Cd4SnS5 [No. 139], under 1 GPa; HSE06; calculated energy band gap 0.0 eV
hexagonal close-packed rhenium; HSE06; calculated energy band gap 0.0 eV; vs lab value: band gap 0 eV (a metal, no gap)
CaMgGe2Al [No. 119]; HSE06; calculated energy band gap 0.0 eV
Pb4SnS3Se2 [I4mm]; HSE06; calculated energy band gap 0.3 eV
NaBa4CuC2O10 [I-42m], at 3 GPa; r2SCAN+D3(BJ)+SOC; calculated energy band gap 1.6 eV
AgCu2PS4 [No. 31], biaxial ε∥ = -1.6%, (001) plane; PBEsol; calculated energy band gap 1.1 eV
Y3PtNi2 [No. 123]; PBEsol; calculated energy band gap 0.0 eV
LaBiO4 [No. 88], in the unit cell of LaSbO4; MS-B86bl; calculated energy band gap 1.5 eV
Ba2SeH2 [P-3m1], on the lattice of Sr2SeH2; LDA; calculated energy band gap 1.3 eV
Y2ZnIn [I4/mmm]; HSE06; calculated energy band gap 0.0 eV
NaAgTe [No. 216]; SCAN0; calculated energy band gap 2.2 eV
HgZn5S5Se [No. 156]; CAM-B3LYP; calculated energy band gap 4.6 eV
AlGaSSe2 [No. 9]; HSE06; calculated energy band gap 3.0 eV
Cs2SrZn2Se2S2 [No. 12]; GW (G0W0@r2SCAN); calculated energy band gap 3.8 eV
chalcopyrite cadmium germanium diphosphide; DD-r2SCANH; calculated energy band gap 1.6 eV; vs lab value: band gap 1.8 eV (chalcopyrite, 298 K)
Ir2CuZn [No. 99]; vdW-DF-cx; calculated energy band gap 0.0 eV
GeIn2S2Te2 [No. 160], in the unit cell of SnIn2S2Te2; vdW-DF3-opt2; calculated energy band gap 0.0 eV
ordered Rb2Sr2As0.5P0.5Bi [No. 107], in the unit cell of Cs4Sr4AsPBi2; HSEsol; calculated energy band gap 1.2 eV
Mg2ScPd2 [No. 12]; LDA; calculated energy band gap 0.0 eV
SrWO4 [I41/a], on the lattice of BaWO4; HSE06; calculated energy band gap 6.1 eV
CuSnSeS2 [No. 12], in the unit cell of PdSnSeS2; HSE06; calculated energy band gap 0.0 eV
KHBr2 [No. 166], [1-100] axis strained uniaxially by -1.2%; HSE06; calculated energy band gap 5.6 eV
La2PdSn [No. 123]; LAK; calculated energy band gap 0.0 eV
YAu2Tl [No. 225]; PBEsol; calculated energy band gap 0.0 eV
BeH2 [I-42d], -1.2% uniaxial strain along [100]; HSE06; calculated energy band gap 5.8 eV
IrAgSn4 [No. 123]; r2SCAN; calculated energy band gap 0.0 eV
ordered BaRh2GaAs0.5P0.5 [No. 38]; r2SCAN-L; calculated energy band gap 0.0 eV
LuRu2B2 [No. 139]; HSE06; calculated energy band gap 0.0 eV
Ga6P3As2Sb [No. 25]; HSE06; calculated energy band gap 1.4 eV
Lu3Cu2AgO6 [No. 12]; AM05; calculated energy band gap 2.2 eV
ordered In2S0.5Se0.5Te2 [No. 6], in the unit cell of Sb4SSeTe4; r2SCAN+D3(BJ) (remark: doubtful: the gap is so narrow that the bands may be crossed or inverted); calculated energy band gap 0.1 eV
Sc4Rh4TeS3 [P-43m]; rev-vdW-DF2; calculated energy band gap 0.0 eV